First-principles data

Within r2SCAN+D3(BJ), HfCl4 (space group P2/c, No. 13) is found to have an a-axis lattice constant of 6.286 Å, a cell length b of 7.317 Å, a unit-cell parameter c of 6.168 Å, a crystallographic density D_x of 3.964 g/cm3, an average distance from each atom to its closest neighbor of 2.368 Å and a conventional unit cell angle β of 108.9 °. When it is measured, a = 6.327, b = 7.377, c = 6.2 Å (diffraction, on the paper's own axes) and the density is 3.9 g/cm³.
Within DFT-LDA, L12-ordered Fe3Pt is found to have a DOS near E_F (about ±0.2 eV) of 1.695 states/eV per atom, a mean Fermi speed of 2.685 10⁵ m/s, a spin polarization near the Fermi level of 23.50 % and a largest local spin magnetic moment μ_spin of 1.982 Bohr magnetons. In the lab, it shows an ordered moment of 2.7 μB (ordered fcc, for Fe).
Within GGA-PBE, WTiV2S8 (space group C2/m, No. 12) is found to have a mean bond length between the S site and its 3 nearest neighbours of 2.372 Å.
Within GGA-PBE, NbMoN2 (space group P3m1, No. 156) is found to have a DOS near E_F (about ±0.2 eV) of 0.604 states/eV per atom and a mean Fermi speed of 3.099 10⁵ m/s.
Within MACE-MPA-0 (machine-learned potential), TiNiAl2 (space group Fm-3m) is found to have a longitudinal wave speed c_L in a polycrystal of 6.861 km/s, a polycrystalline shear wave velocity of 3.478 km/s and a Debye characteristic temperature from elastic data of 484.3 K.
eta carbide (Fe2C) was studied in WC, where its magnetization M equals 1.01 μB per atom. Experiment gives Fe2C (ε) a saturation moment per atom of 1.15 μB.
ordered GaP0.5Sb0.5 (space group P4/mmm, No. 123) was studied in r²SCAN, where its ΔH_f equals 0.14 eV per atom.
CoRu3Si4 (space group Pm, No. 6) (-1.5% uniaxial strain along [100]) was studied in GGA-PBE, where its first-shell Co bond distance (max.) equals 2.425 Å and its ⟨ε_⊥⟩ equals 0.525 %.
Within GGA-PBE, rutile TaO2 (space group P42/mnm, No. 136) is found to have a crystallographic density D_x of 9.849 g/cm3, an average distance from each atom to its closest neighbor of 2.022 Å, an a-axis lattice constant of 4.997 Å, a unit-cell parameter c of 2.875 Å and a mean bond length between the Ta site and its 6 nearest neighbours of 2.065 Å. In experiments on it, the density is 9950 kg/m³ and a = 4.71, c = 3.06 Å (rutile).
Within vdW-DF-C09, Sr2ZrPbO6 (space group P4/m, No. 83) (on the lattice of Sr2ZrSnO6) is found to have a direction-averaged hole mass m_h (harmonic mean) of 1.285 m_0.
RuSe2 (space group Pa-3) (at 6 GPa) was studied in GGA-PBEsol, where its volume equals 16.7 Å³ per atom. In the lab, RuSe2 (Pa-3) at ambient pressure shows a volume of 17.42 Å³/atom (diffraction).
Within PET-OMat-S (machine-learned potential), TaV3O8 (space group Pmmm) is found to have a volume of 10.9 Å³ per atom.